We ran DFT-PBE on hexagonal NiMg₂ ((112̄0)-plane biaxial strain: +2.4%, cell clamped out of plane) and found that its DOS within ~0.4 eV of EF is 0.542 states/eV per atom, its strain energy is 8.996 meV per atom and its mean in-plane stress σ∥ (positive = tensile) is 3.350 GPa.
When Cd₂AgCCl [Imma] (ordered Ima2 structure) is calculated with DFT-PBE, the atomic volume is 19 Å3/atom.
In the lab, CuSbS2 (Pnma) shows a volume of 20.70 Å³/atom (diffraction). When CuSbS2 [Pmn21] is calculated with PBE+D3(BJ), the atomic volume is 20 Å3/atom.
When PtCoFeTi [P4mm] (uniaxial strain ε = +1% along [110]) is calculated with DFT-PBE, the total magnetic moment per atom is 0.8 Bohr magnetons per atom.
When SnTiPb₂O₆ [P4/mmm] (with the lattice vectors of Ca₂TiSnO₆) is calculated with DFT-PBEsol, the calculated energy gap is 1.8 eV.
We ran DFT (r2SCAN) on HfZrTi2O8 [C222] (-3% uniaxial strain along [010]) and found that its lattice constant a is 5.557 Å, its unit-cell parameter b is 9.811 Å, its length of lattice vector c is 5.557 Å, its crystallographic density Dx is 5.409 g/cm^3, its mean NN distance is 1.976 Å and its shortest center-to-vertex distance in the Hf coordination polyhedron is 2.018 Å.
When Au₂Ag [Cmcm] (-1% biaxial strain parallel to (001)) is calculated with vdW-DF2, the DOS within ~0.2 eV of EF is 0.274 states/eV per atom.
We ran DFT-PBEsol on AgAuRe2O8 [I-4] and found that its atomic volume is 14 Å3/atom.
We ran PET-OMat-S (machine-learned potential) on Fe₃Mn [R3̄m] (+1% biaxial strain parallel to (112̄0)) and found that its atomic volume is 11 Å3/atom.
When SnTi₂Sr₃O₉ [P4/mmm] (uniaxial strain ε = +1.2% along [100]) is calculated with DFT-PBEsol (remark: doubtful), the hole conductivity effective mass (directional harmonic mean) is 1.166 m_e.
Experimentally, Ag (Fm-3m) has a bulk modulus of 100.7 GPa (300 K). We ran rev-vdW-DF2 on Ag [Fm3̄m] and found that its bulk modulus K is 100 GPa.
When GeSi₃O₈ [P321] (ordered P321 structure with 50% unlike-atom pairs) is calculated with DFT (r2SCAN), the energy relative to the P3 ordering is -0.010 meV per atom.
When Au₂RbKO₄ [Amm2] (-3% biaxial strain parallel to (001)) is calculated with PBE+D3 (remark: doubtful: it relaxed to a cell whose proportions differ from the given one's by over 8%), the calculated lowest direct bandgap is 1.744 eV.
When AlIn₄As₅ [Cm] (uniaxial strain ε = +3% along [010]) is calculated with vdW-DF-cx (remark: doubtful: the gap is so narrow that the bands may be crossed or inverted), the calculated lowest direct bandgap is 0.080 eV.
When Mo₄S₅Se₃ [Cm] is calculated with HSE06@PBE, the calculated energy gap is 1.1 eV.
Experiment gives unstrained SiO2 (hexagonal, P3121) a band gap of 8.9 eV (direct). When β-tridymite SiO2 [P63/mmc] (-2% biaxial strain in the (11-20) plane) is calculated with DFT-PBE, the calculated energy gap is 5.3 eV.